First-principles data

Ca2Mg3Al [P63/mmc]
functional: r²SCAN+rVV10
volume: 26 Å³/atom

o-ytterbium manganite
functional: r²SCAN
volume: 11 Å³/atom
measured: volume = 11.02 Å³/atom (diffraction)

Y2Ru3Ge5 [Ibam]
functional: r²SCAN
volume: 18 Å³/atom

CrIrSb4C6O6F26 [P1]
functional: r²SCAN+rVV10
volume: 15 Å³/atom

LaAg5F8 [No. 119]
functional: r²SCANh
volume: 15 Å³/atom

Bi3AsSe3 [No. 160]
functional: r²SCAN
volume: 30 Å³/atom

ordered Cd0.75Zn0.25Te [No. 121]
functional: r²SCAN
volume: 33 Å³/atom

Mg32Pt16AlSn15 [No. 42]
functional: r²SCAN
volume: 19 Å³/atom

Li7FeTa8O24 [No. 1]
functional: HSEsol
volume: 10 Å³/atom

Ag2CuSbTe4 [No. 121]
functional: r²SCAN+rVV10
volume: 31 Å³/atom

Nd5AlSe4 [No. 87]
functional: r²SCAN+rVV10
volume: 27 Å³/atom

Y2MoRu3 [R-3m]
functional: r²SCAN+rVV10
volume: 18 Å³/atom

NaV3O7 [No. 62]
functional: r²SCANh
volume: 12 Å³/atom

HeZr3Ni6Si6 [No. 2], spin-unpolarized
functional: r²SCAN
volume: 13 Å³/atom

KBe4P3 [No. 123]
functional: r²SCAN
volume: 16 Å³/atom

YAlSe3 [Cmc21]
functional: rev-vdW-DF2
volume: 27 Å³/atom